Simulation summary

With DFT (PBEsol), we obtain for thortveitite-type indium digermanate (-2.4% [001] uniaxial strain) a lattice parameter a of 6.696 Å, a b of 8.962 Å, a lattice parameter c of 4.841 Å, a density of 5.691 g/cm3, a mean nearest-neighbour distance of 1.820 Å and a smallest first-neighbour distance of indium of 2.128 Å. Experiment gives In2Ge2O7 (C2/m) a = 6.647, b = 8.773, c = 4.918 Å (300 K, X-ray diffraction, on the paper's own axes). With DFT (PBE), we obtain for Sr2SCl2 (space group Ibam) a lattice parameter a of 7.730 Å, a b of 10.88 Å, a lattice parameter c of 8.068 Å, a density of 2.722 g/cm3 and a mean nearest-neighbour distance of 2.884 Å. With r2SCAN meta-GGA, we obtain for fluorite-type AuIn2 a V/N of 23.6 A^3/atom. Experiment gives AuIn2 (Fm-3m) a volume of 22.91 Å³/atom (diffraction). With DFT (PBEsol), we obtain for SrTiO3 (space group P4/mbm) (+0.8% biaxial strain in the (110) plane) a V/N of 12.0 A^3/atom. Measurements on unstrained SrTiO3 (Pm-3m) find a volume of 11.85 Å³/atom (diffraction). Calculations on a two-dimensional crystal of Cl2 Nb1 S2 (same cell size and shape as NbS2Br2) with HSE06@PBE yield a computed electronic band gap of 2.54 eV. Calculations on V1 W1 Zr1 (space group Imma, No. 74) ((001) biaxial strain, ε = -1.5%) with DFT (PBE) yield a computed electronic band gap of 0.00 eV. Calculations on ordered Hf0.5Ti0.5Si (space group Pmc21, No. 26) (+2% biaxial strain parallel to (001), zero out-of-plane strain) with DFT (PBE) yield a mean nearest-neighbour distance of 2.578 Å, a smallest first-neighbour distance of titanium of 2.681 Å and a longest Ti–neighbour distance in the first coordination sphere of 2.835 Å. Calculations on MoO3-II (space group P21/m) (-0.8% uniaxial strain along [010]) with HSE06@PBE yield a computed lowest direct bandgap of 4.399 eV. In the lab, MoO3 (orthorhombic alpha-MoO3, Pnma) shows a smallest direct gap of 3.2 eV (nanostructure, diffuse reflectance spectroscopy). Calculations on Ge1 Pt6 Sb1 (space group I4mm, No. 107) with PET-OMAD-S (machine-learned potential) yield an arithmetic mean of the Voigt and Reuss shear moduli of 34.92 GPa, a Young's modulus (Voigt–Reuss–Hill average) of 98.82 GPa, a C11 of 238.9 GPa, a C12 of 222.0 GPa, a C13 of 158.0 GPa and a C33 of 216.5 GPa. Calculations on C4 Si3 Ta1 (space group Cm, No. 8) ((100) biaxial strain, ε = +0.5%) with DFT (PBE) yield a longest Ta–neighbour distance in the first coordination sphere of 2.737 Å and a strain perpendicular to the (100) plane of -0.364 %. Calculations on cubic perovskite barium metatitanate ((001) biaxial strain, ε = -0.8%) with PET-OMat-S (machine-learned potential) yield a V/N of 13.0 A^3/atom. In experiments on unstrained BaTiO3 (Pm-3m), the volume is 13.61 Å³/atom (diffraction). Calculations on O8 Ti1 V3 (space group Cmmm, No. 65) with HSE06 hybrid DFT yield a net magnetic moment μ of 0.25 μ_B/atom. Calculations on Se2 Te2 V1 W1 (space group P-6m2, No. 187) with DFT-LDA yield a net magnetic moment μ of 0.10 μ_B/atom. With r2SCAN meta-GGA, we obtain for Cd3 S1 Se2 (space group R3, No. 146) (+3% biaxial strain parallel to (0001), zero out-of-plane strain) an electron effective mass m* of 0.11 m_e. Calculations on rutile GeO2 (space group P42/mnm) with rigid-ion Morse (force field) yield a bulk modulus B of 281 GPa. In experiments on it, the bulk modulus is 257.6 GPa (rutile, ultrasonics). With Stillinger-Weber (force field), we obtain for wurtzite cadmium(II) telluride a bulk modulus B of 43 GPa. When CdTe (phase not stated) is measured, the bulk modulus is 44.5 GPa (4 K, adiabatic). Calculations on L12 Fe3Ga (space group Pm-3m) with DFT (PBE) yield a DOS near EF (about ±0.2 eV) of 0.432 states/eV per atom, a Fermi velocity averaged over the Fermi surface of 2.868 10⁵ m/s, a spin polarization near the Fermi level of -35.02 % and a largest on-site spin moment of 2.365 μB. In the lab, Fe3Ga (Fm-3m) shows an ordered moment of 2.5 μB (for Fe). With CHGNet 0.3.0 (machine-learned potential), we obtain for fluorite-type terbium dihydride ((111) biaxial strain, ε = -0.75%) (remark: not the ground state) a strain-induced change in total energy of 0.451 meV/atom and a mean in-plane stress (negative in compression) of -0.955 GPa. Calculations on niggliite (PtSn) (-1% [1-100] uniaxial strain) with DFT (PBEsol) yield an average lateral strain of 0.401 %. With DFT (PBEsol), we obtain for CuAlC2O6 (space group R-3) a V/N of 9.0 A^3/atom. With MACE-MPA-0+D3(BJ) (machine-learned potential), we obtain for ordered Mg0.5Zn0.5O (space group R-3m, No. 166) a V/N of 9.6 A^3/atom. Calculations on V2W3C2N3 (space group Pm) (+3% biaxial strain in the (001) plane) with r2SCAN meta-GGA yield a DOS near EF (about ±0.2 eV) of 0.212 states/eV per atom. With SevenNet-l3i5 (machine-learned potential), we obtain for anatase-type ZrO2 (space group I41/amd) a Debye temperature (elastic) of 388.1 K. Calculations on Co1 Fe2 (space group R32, No. 155) ((0001) biaxial strain, ε = -0.75%) with DFT-LDA yield a DOS near EF (about ±0.2 eV) of 1.382 states/eV per atom. With r2SCAN+rVV10, we obtain for Al1 N1 Ta1 (space group P4/nmm, No. 129) (remark: doubtful: it includes the strain energy of another functional's geometry) a formation energy from the elements of -0.72 eV/atom. Calculations on a two-dimensional crystal of Bi2 Pb1 Te4 with revTPSS yield an electron affinity χ of 4.36 eV. With PBE+D4, we obtain for 3C-gallium monophosphide a V/N of 20.2 A^3/atom. Experiment gives GaP (F-43m) a volume of 20.24 Å³/atom (diffraction). With DFT (PBE), we obtain for Ca2MgPdHg (space group Imm2) a formation energy from the elements of -0.52 eV/atom. With DFT (PBEsol), we obtain for Mg1 O8 P2 Si1 (space group Amm2, No. 38) a computed electronic band gap of 3.44 eV. With DFT-LDA, we obtain for Mo2 S1 Se2 Te1 (space group Pm, No. 6) (-2% [010] uniaxial strain) a computed lowest direct bandgap of 0.935 eV. With SevenNet-0 (machine-learned potential), we obtain for Ge2 Ni1 Si2 V1 (space group F222, No. 22) a lowest q = 0 optical phonon frequency ν_opt (minus sign if imaginary) of 28.10 1/cm. With DFT-LDA, we obtain for ordered In1.5Al0.5O3 (space group R3, No. 146) a lattice parameter a of 5.294 Å, a lattice parameter c of 13.93 Å, a density of 6.889 g/cm3, a mean nearest-neighbour distance of 1.979 Å, a smallest first-neighbour distance of indium of 2.090 Å and a longest In–neighbour distance in the first coordination sphere of 2.255 Å.